Pt7Ni2 (space group P-31m), +1.6% biaxial strain in the (11-20) plane
functional: HSE12s
net moment: 0.63 μB per atom

B2 MnNi, +4.5% strain along the [111] axis, no transverse cell relaxation
functional: WC
net moment: 2.21 μB per atom

PtNi intermetallic (space group R-3m), +1% biaxial strain in (11-20), no Poisson relaxation
functional: optB86b-vdW
net moment: 0.48 μB per atom
observed: unstrained Ni0.5Pt0.5 (alloy, Fm-3m): saturation moment per atom = 0.22 μB (average moment per atom)

titanium vanadium germanide (TiVGe) (space group P-62m)
functional: mBEEF
net moment: 0.51 μB per atom